{"formula": "ordered Ga0.5Al0.5N", "sg": "R3m", "case": "+2% (0001) biaxial strain", "xc": "PBE", "average volume per atom [Å³/atom]": 11.6}
{"formula": "Al1 Ga1 In6 N8", "sg": "P3m1", "xc": "PBEsol", "average volume per atom [Å³/atom]": 14.2}
{"formula": "ordered Hf0.5Ti0.5Ge", "sg": "R-3m", "xc": "PET-OMat-S (machine-learned potential)", "average volume per atom [Å³/atom]": 18.8}
{"formula": "ordered Sc0.75In0.25N", "sg": "R-3m", "case": "uniaxially strained by +1.5% along [1-100]", "xc": "CHGNet 0.3.0 (machine-learned potential)", "average volume per atom [Å³/atom]": 11.9}
{"formula": "cadmoselite (cadmium(II) selenide)", "xc": "PBE+D4", "average volume per atom [Å³/atom]": 28.7, "measured": "volume 28.05 Å³/atom (diffraction)"}
{"formula": "Co2 Ni1 Ru1 Si8", "sg": "Cmmm", "case": "external pressure of 2.5 GPa", "xc": "PBEsol", "average volume per atom [Å³/atom]": 13.0}
{"formula": "Co1 Ge1 Sr1", "sg": "P2_12_12_1", "xc": "PBE", "average volume per atom [Å³/atom]": 22.2}
{"formula": "hexagonal lanthanum trichloride", "sg": "P6_3/m", "case": "-2.4% (0001) biaxial strain", "xc": "PET-MAD-S 1.6 (machine-learned potential)", "average volume per atom [Å³/atom]": 26.2}
{"formula": "rock-salt titanium(IV) carbide", "case": "uniaxially strained by +2% along [001]", "xc": "r2SCAN", "average volume per atom [Å³/atom]": 10.3, "measured": "unstrained TiC (Fm-3m): volume 10.13 Å³/atom (diffraction)"}
{"formula": "delafossite AuAlO2", "sg": "R-3m", "case": "C2/m symmetry prior to optimization", "xc": "PBEsol", "average volume per atom [Å³/atom]": 11.1}
{"formula": "Nb2 O6 Pb1 Sr1", "sg": "P4/mmm", "xc": "PBE", "average volume per atom [Å³/atom]": 13.4}
{"formula": "Fe1 Li1 N1 O4", "sg": "Pnma", "xc": "MACE-MPA-0 (machine-learned potential)", "remark": "not the ground state", "average volume per atom [Å³/atom]": 9.7}
{"formula": "Mg3 N4 Sr3", "sg": "P2/m", "xc": "PBEsol", "average volume per atom [Å³/atom]": 18.2}
{"formula": "Hf1 N2 Nb1", "sg": "P-6m2", "xc": "PET-OMat-S (machine-learned potential)", "average volume per atom [Å³/atom]": 11.5}
{"formula": "C1 N4 Ta2 W3", "sg": "Cm", "xc": "PBEsol", "average volume per atom [Å³/atom]": 10.3}
{"formula": "Co2 Fe3", "sg": "I4/mmm", "xc": "EAM (force field)", "average volume per atom [Å³/atom]": 11.4}
{"formula": "lonsdaleite germanium", "xc": "LDA", "average volume per atom [Å³/atom]": 22.6, "measured": "Ge (Fd-3m): volume 22.64 Å³/atom (298 K, diffraction)"}
{"formula": "Ge1 Hf1 S4", "sg": "Cmmm", "case": "external pressure of 1 GPa", "xc": "PBE", "average volume per atom [Å³/atom]": 21.2}
{"formula": "Co4 Ru1 Si10", "sg": "C2/m", "case": "external pressure of 8 GPa", "xc": "GFN1-xTB (tight binding)", "average volume per atom [Å³/atom]": 13.6}
{"formula": "Al4 As1 N1 P2", "sg": "Pmm2", "case": "external pressure of 1.5 GPa", "xc": "GFN1-xTB (tight binding)", "average volume per atom [Å³/atom]": 18.5}
{"formula": "dimagnesium silicate", "sg": "I4/mmm", "xc": "LDA", "average volume per atom [Å³/atom]": 9.0, "measured": "Mg2SiO4 (Pnma): volume 10.37 Å³/atom (298 K, diffraction)"}
{"formula": "NbZr2SiO8", "sg": "P-4m2", "xc": "PBE", "average volume per atom [Å³/atom]": 10.9}
{"formula": "mercury gallium sulfide", "sg": "C2", "xc": "r2SCAN", "average volume per atom [Å³/atom]": 22.9, "measured": "HgGa2S4 (I-4): volume 22.21 Å³/atom (diffraction)"}
{"formula": "Sn2CO2", "sg": "I-4m2", "xc": "LDA", "average volume per atom [Å³/atom]": 14.1}
{"formula": "Bi1 I1 O2 Sr1", "sg": "Cmcm", "case": "-1% (010) biaxial strain", "xc": "PBE", "average volume per atom [Å³/atom]": 23.8, "measured": "unstrained Bi1 I1 O2 Sr1 (Cmcm): volume 22.80 Å³/atom (diffraction)"}
{"formula": "K3NbO8", "sg": "I-42m", "xc": "MACE-MPA-0 (machine-learned potential)", "average volume per atom [Å³/atom]": 16.3}
{"formula": "Ba2 Ca1 O6 Te1", "sg": "Fm-3m", "case": "external pressure of 3 GPa", "xc": "PBEsol", "average volume per atom [Å³/atom]": 14.4}
{"formula": "Ag1 As1 Cl1 In1", "sg": "P3m1", "case": "-2% (0001) biaxial strain", "xc": "r²SCAN+rVV10", "average volume per atom [Å³/atom]": 27.0}
{"formula": "Al1 In1 N5 Sc3", "sg": "Cm", "case": "+2.4% (100) biaxial strain", "xc": "SevenNet-l3i5+D3(BJ) (machine-learned potential)", "average volume per atom [Å³/atom]": 11.3}
{"formula": "N2 Nb1 Ti1", "sg": "P4/mmm", "case": "uniaxially strained by +0.8% along [001]", "xc": "PBEsol", "average volume per atom [Å³/atom]": 10.0}
{"formula": "Li5FeF8", "sg": "Cmmm", "xc": "PBE+U", "average volume per atom [Å³/atom]": 10.4}
{"formula": "Lu1 Rb1 Se2", "sg": "R-3m", "xc": "revPBE+D3", "average volume per atom [Å³/atom]": 30.1, "measured": "volume 29.06 Å³/atom (153 K, diffraction)"}